Computed values

- orthorhombic W3SiGe5(010) [No. 42], 7.1 Å thick layer: DFT-r2SCAN (remark: doubtful: it includes the strain energy of another functional's geometry) surface energy 1.8 J/m²
- tetragonal gallium phosphate (GaPO4) [No. 82]: HSE06@PBE theoretical widest gap near the Fermi level 6.749 eV, theoretical gap between filled and empty levels 6.749 eV [lab value: GaPO4 (P3121): band gap = 7.1 eV]